Crystal, Symmetry, System, Functional, Remark, Result, measured
germanium monoselenide (GeSe), -, "sheet, ε_biax = +3% in plane", PBEsol, -, ionization potential 4.78 eV, -
LiGaSSe, -, "sheet, at the lattice parameters of InGaSSe", LDA, doubtful: the gap is so narrow that the bands may be crossed or inverted, computed band gap 0.08 eV, -
Sc2Ta2Al3, No. 191, (0001) in-plane biaxial strain of +1%, r2SCAN, -, density of states within about 0.2 eV of the Fermi level 0.540 states/eV per atom, -
zinc-blende tin carbide, No. 216, -, PET-OMAD-S (machine-learned potential), -, Vickers hardness (empirical estimate) 12.14 GPa; longitudinal speed of sound in a polycrystal 5.877 km/s; transverse speed of sound in a polycrystal 3.436 km/s; elastic Debye temperature 450.7 K, -
Ti2CS2, No. 139, pressurized to 6 GPa, PBE+D3(BJ), -, change in volume -10.15 %, -
ordered PtTe0.5Se1.5, No. 10, -, r2SCAN+D3(BJ), -, lattice constant a 6.603 Å; lattice constant b 3.815 Å; lattice constant c 10.40 Å; density 9.569 g/cm³; mean distance to the nearest neighbour 2.544 Å; β of the conventional cell 90.75 °, -
Sr3HfRuO7, No. 107, -, PBE, -, volume 14.2 Å³/atom, -
ordered Ge0.125Si0.875, No. 215, -, GFN1-xTB (tight binding), -, Poisson's ratio (Hill average) 0.270; Vickers hardness (empirical estimate) 6.724 GPa; longitudinal speed of sound in a polycrystal 7.508 km/s; transverse speed of sound in a polycrystal 4.214 km/s; elastic Debye temperature 496.1 K, -
RuPdNi2Ge4, No. 6, -, SevenNet-0 (machine-learned potential), -, lowest optical phonon at the zone centre (negative if imaginary) 58.25 cm⁻¹, -
silver(I) nitrate (AgNO3), No. 167, -, SCAN, -, computed smallest direct gap 2.057 eV, -
ordered AlSe0.75S0.25, No. 156, -, HSE06@PBE, -, computed band gap 1.88 eV, -
BaMn2Bi2, No. 139, "+3.6% biaxial strain parallel to (100), zero out-of-plane strain", LDA, -, largest spin moment on one atom 3.808 μB, "unstrained BaMn2Bi2 (ThCr2Si2-type, I4/mmm): ordered moment = 3.83 μB (single crystal, for Mn, 4 K, single-crystal neutron diffraction)"